DFT results

Within DFT (r2SCAN), Hf2Pd3Au4 (space group C2/m) (+0.8% uniaxial strain along [010]) is found to have an atomic volume of 16.9 A^3/atom.

Ca2Ta2O7 (space group Fd-3m) (+0.8% uniaxial strain along [111]) was studied in DFT (r2SCAN), where its atomic volume equals 13.0 A^3/atom. In the lab, unstrained Ca2Ta2O7 (Fd-3m) shows a volume of 12.67 Å³/atom (diffraction).

Pt3CoSr2Si4 (space group P-4m2, #115) was studied in r2SCAN+rVV10, where its atomic volume equals 17.7 A^3/atom.

Ni4PtRh5 (space group P3m1, #156) (uniaxial strain ∥ [0001]: -1.2%) was studied in hybrid DFT (HSE06) (remark: doubtful), where its atomic volume equals 13.2 A^3/atom.

Sn2ZnCdRb4 (space group C2/m, #12) was studied in DFT (PBEsol), where its atomic volume equals 39.0 A^3/atom.

ScV2B6 (space group P6/mmm) (P6/mmm order with 42% unlike pairs) was studied in PET-OMat-S (machine-learned potential), where its atomic volume equals 8.5 A^3/atom.

Within DFT (PBEsol), HfZnCdSe4 (space group I-4, #82) is found to have an atomic volume of 27.0 A^3/atom.

TiLi2Br6 (space group P-31m, #162) was studied in rev-vdW-DF2, where its atomic volume equals 25.2 A^3/atom.

Heusler GaCo2Fe ((001) biaxial strain, ε = -1.6%) was studied in DFT (PBEsol), where its atomic volume equals 11.1 A^3/atom. In the lab, unstrained GaCo2Fe (Fm-3m) shows a volume of 11.80 Å³/atom (diffraction).

NiRu3Zr2 (space group R-3m, #166) was studied in r2SCAN+rVV10, where its atomic volume equals 15.6 A^3/atom.

Co2Cu7Sn3 (space group P3m1) was studied in SevenNet-0 (machine-learned potential), where its atomic volume equals 14.0 A^3/atom.

Within DFT (r2SCAN), cubic AlLaO3 (space group Pm-3m, #221) ((001) biaxial strain, ε = +1%) is found to have an atomic volume of 11.0 A^3/atom. Experiment gives unstrained AlLaO3 (Pm-3m) a volume of 11.08 Å³/atom (diffraction).